Within v2-sregTM, the Ga5Sc4Ca (101) surface in P4/mmm (film thickness 9.9 Å) is found to have a calculated band gap of 0.00 eV.
the Ga3V4Ta (100) surface in Immm (film thickness 8.5 Å) was studied in hybrid DFT (HSE06), where its calculated band gap equals 0.00 eV.
the ordered Ba0.5Ca0.5F (11-20) surface in R-3m (film thickness 10.9 Å) was studied in GAM, where its calculated band gap equals 0.00 eV.
Within hybrid DFT (HSE06), the (110) surface of CaCuAs in I41md (5.8 Å film) is found to have a calculated band gap of 1.05 eV.
A (001) film of AuCuIn (about 14 Å thick (on the ordered crystal's own axes), with Al for the outermost In) was studied in HISS, where its calculated band gap equals 0.00 eV.
Within hybrid DFT (HSE06), ordered Hf0.75Zr0.25O2 in P-42m is found to have a calculated band gap of 5.66 eV.
Within optB88-vdW, the PtFe2Ta (100) surface in I-4m2 (film thickness 5.6 Å) is found to have a calculated band gap of 0.00 eV.
Within DFT (PBEsol), GaKTe2 in I-42d is found to have a calculated band gap of 1.34 eV.
Within HISS, a 2D sheet of CuC2NH2Br in P-1 (1 ML) is found to have a calculated band gap of 2.31 eV.
Within DFT (PBEsol), a (110) slab of AlCuPt (approximately 8 Å thick, with Ag on the outermost Cu sites) is found to have a calculated band gap of 0.00 eV.
the Fe4NbHf5 (110) surface in P4/mmm (film thickness 4.4 Å) was studied in hybrid DFT (HSE06), where its calculated band gap equals 0.00 eV.
A (110) slab of PtGdSi (approximately 7 Å thick, with Au on the outermost Pt sites) was studied in HSEsol, where its calculated band gap equals 0.00 eV.
A (001) slab of NbZr4C4 (film thickness ~9 Å, plane indexed on the ordered lattice, Ge replacing the outermost C atoms) was studied in vdW-DF3-opt1, where its calculated band gap equals 0.00 eV.
Within hybrid DFT (HSE06), the (0001) surface of Cu3Si in P63/mmc (8.1 Å film) is found to have a calculated band gap of 0.00 eV.
Within hybrid DFT (HSE06), the (010) surface of Y2CoMnO6 in P21/c (11.1 Å film) is found to have a calculated band gap of 1.74 eV.
the NbLiO2 (11-20) surface in R3m (film thickness 7.2 Å) was studied in hybrid DFT (HSE06), where its calculated band gap equals 1.02 eV.
Au4K2AsPSe8 in P222 was studied in DFT (PBEsol), where its calculated band gap equals 0.19 eV.
In experiments on bulk VO2 (P-1), the band gap is 0.6 eV (infrared micro-reflectance and micro-ellipsometry). Within hybrid DFT (HSE06), the VO2 (100) surface in P-1 (film thickness 4.6 Å) is found to have a calculated band gap of 2.67 eV.
Within hybrid DFT (HSE06), the (001) surface of Ba2Si in Pnma (19.9 Å film) is found to have a calculated band gap of 0.28 eV.
Measurements on bulk MgTe (zincblende, F-43m) find a band gap of 3.4 eV (direct, low temperature). A 2D sheet of MgTe in R-3m (3-layer slab) was studied in r²SCAN+D4, where its calculated band gap equals 2.84 eV.
Within GW (G0W0 from HSE06), In2BaP2 in C2/m is found to have a calculated band gap of 0.75 eV.
Within DFT-LDA, the Al3FeLa3Si2 (10-10) surface in P-62m (film thickness 18.3 Å) is found to have a calculated band gap of 0.00 eV.
Ni4PdMn in P4mm was studied in DFT (r2SCAN), where its calculated band gap equals 0.00 eV.
Within hybrid DFT (HSE06), the Au3TiMg2 (101) surface in P4/mmm (film thickness 6.0 Å) is found to have a calculated band gap of 0.00 eV.
the Bi2Ni2HfMg (110) surface in I-42d (film thickness 6.5 Å) was studied in HISS, where its calculated band gap equals 0.18 eV.
Within hybrid DFT (HSE06), half-Heusler PtYbSb is found to have a calculated band gap of 0.00 eV.
GaNbZr in I4/mmm was studied in hybrid DFT (HSE06), where its calculated band gap equals 0.00 eV.
As measured, Ca3N2 (α, anti-bixbyite, Ia-3) has a band gap of 1.55 eV. Within DFT (PBEsol), Ca3N2 in R-3c is found to have a calculated band gap of 0.83 eV.
Within mBEEF, MnGeTe3 in R-3 is found to have a calculated band gap of 0.00 eV.
Within DD-PBE0, LuSbO4 in P4/nbm is found to have a calculated band gap of 4.14 eV.
Within OFR2, Ta4Nb3 in P6/mmm is found to have a calculated band gap of 0.00 eV.
the RuAsSe (001) surface in P21/c (film thickness 8.5 Å) was studied in TASK, where its calculated band gap equals 0.00 eV.